DFT results

Compound; Space group; System; measured; Method; Remark; Result
LaZnSn2; P4/nmm; on the lattice of YZnSn2; -; r2SCAN-L; -; density of electronic states g(E) within roughly 0.2 eV on either side of the Fermi level 0.379 states/eV per atom
In3Al2As3P2; R3m; -; -; PBEsol; -; "elastic stiffness c13 37.09 GPa; elastic stiffness c33 127.3 GPa; elastic stiffness c44 28.45 GPa; Poisson's ratio (Hill) 0.287; H_V (empirical estimate) 4.951 GPa; v_L (polycrystal) 4.898 km s⁻¹"
Ti6SeO5; P-62m, No. 189; -2% isotropic strain within the (10-10) plane; -; r2SCAN; -; "a 5.112 Å; length of lattice vector c 5.720 Å; crystal density 5.825 g/cm³; average nearest-neighbour interatomic distance 2.161 Å; minimum distance from O to its nearest neighbors 2.118 Å; longest O bond length in the first coordination shell 2.302 Å"
In3PSb2; P3m1, No. 156; -; -; PET-OMat-S+D3(BJ) (machine-learned potential); -; cell volume per atom 31.8 Å^3/atom
Sr2PBr; I4_1/amd, No. 141; -; -; PET-OMAD-S (machine-learned potential); -; cell volume per atom 30.1 Å^3/atom
Zr2CoIr3In2; C222; +1% biaxial strain in the (010) plane; -; r2SCAN+rVV10; -; "density of electronic states g(E) within roughly 0.2 eV on either side of the Fermi level 0.306 states/eV per atom; energy relative to the unstrained structure 2.762 meV atom⁻¹; avg. in-plane stress (+ = tension) 2.417 GPa"
B19 TiAu; Pmma, No. 51; -; ordered moment = 0.15 μB (orthorhombic Pmma, for Ti, neutron diffraction); r2SCAN+rVV10; -; "mean Fermi velocity ⟨v_F⟩ 3.642 10⁵ m/s; spin polarization around the Fermi energy 15.92 %; maximum atom-resolved spin moment 0.967 μ_B"
RbLiSO4; F-43m; -; -; rMGGAC; -; average electron effective mass 0.64 m₀
TaVGa; Imma, No. 74; biaxially strained by +1% in the (100) plane, cell otherwise fixed; -; PBEsol; -; "density of electronic states g(E) within roughly 0.2 eV on either side of the Fermi level 0.753 states/eV per atom; energy relative to the unstrained structure 4.148 meV atom⁻¹; avg. in-plane stress (+ = tension) 4.385 GPa"
CaYCuAl; F-43m; -; -; PET-OMat-S (machine-learned potential); -; cell volume per atom 23.3 Å^3/atom
Mn2As5P3; P1; -; -; MS0; -; cell volume per atom 16.6 Å^3/atom
MoAlSb; I4mm, No. 107; -; -; r2SCAN+D3(BJ)+SOC; -; cell volume per atom 16.8 Å^3/atom
Cs3Ag3As2; R-3m, No. 166; -; -; r2SCAN+D3(BJ)-ATM+SOC; -; formation energy -0.44 eV atom⁻¹
2H-YCuO2; -; biaxially strained by +1% in the (0001) plane, cell otherwise fixed; -; BLYP; -; "energy relative to the unstrained structure 1.753 meV atom⁻¹; avg. in-plane stress (+ = tension) 2.173 GPa"
Sn3GeTe4; Pm, No. 6; -; -; r2SCAN+rVV10; -; formation energy -0.20 eV atom⁻¹
Si3C; P31m, No. 157; -; -; PBEsol; -; bulk elastic modulus 137 GPa
PdAuAgSn2; P3m1, No. 156; using the PdAuCuSn2 cell parameters; -; r2SCAN; -; "density of electronic states g(E) within roughly 0.2 eV on either side of the Fermi level 0.276 states/eV per atom; direction-averaged Drude plasma frequency 5.970 eV; bare in-plane plasma frequency ω_p,ab 6.584 eV; Drude plasma energy ħω_p along the c axis 4.497 eV; direction-averaged ρλ 14.08 10⁻¹⁶ Ω m²; resistivity–mean free path product in the basal plane 11.97 10⁻¹⁶ Ω m²"
YHf2Rh3; P4/mmm, No. 123; -; -; PET-OMAD-S (machine-learned potential); -; "polycrystalline shear modulus in the Voigt-Reuss-Hill approximation 37.17 GPa; E_VRH 102.3 GPa; elastic stiffness c11 174.9 GPa; elastic stiffness c12 135.2 GPa; elastic stiffness c13 109.5 GPa; elastic stiffness c33 188.0 GPa"
NaLi2Ag3C6; R32, No. 155; -; -; r2SCAN+D3(BJ)-ATM+SOC; -; average electron effective mass 0.37 m₀
Sr2ScIn3O8; Cm; -; -; r2SCAN; -; "crystal density 6.217 g/cm³; average nearest-neighbour interatomic distance 2.177 Å; a 10.64 Å; cell length b 3.255 Å; length of lattice vector c 10.68 Å; β angle of the conventional unit cell 90.09 deg"
MnFe2Pt3; P4/mmm, No. 123; -; -; LDA (VWN); not the ground state; "density of electronic states g(E) within roughly 0.2 eV on either side of the Fermi level 0.999 states/eV per atom; spin polarization around the Fermi energy -38.52 %; maximum atom-resolved spin moment 3.530 μ_B"
ZrCr2SiC4; P3m1, No. 156; -; -; HSE06; -; formation energy 0.50 eV atom⁻¹
Rb5AgO2Te; P4/mmm; -; -; HISS; -; calculated band gap 2.95 eV
AuAg2In; P4/mmm, No. 123; -; -; PBEsol; -; "density of electronic states g(E) within roughly 0.2 eV on either side of the Fermi level 0.281 states/eV per atom; mean Fermi velocity ⟨v_F⟩ 12.06 10⁵ m/s; polycrystalline shear modulus in the Voigt-Reuss-Hill approximation 25.96 GPa; E_VRH 72.45 GPa; elastic stiffness c11 136.9 GPa; elastic stiffness c12 119.0 GPa"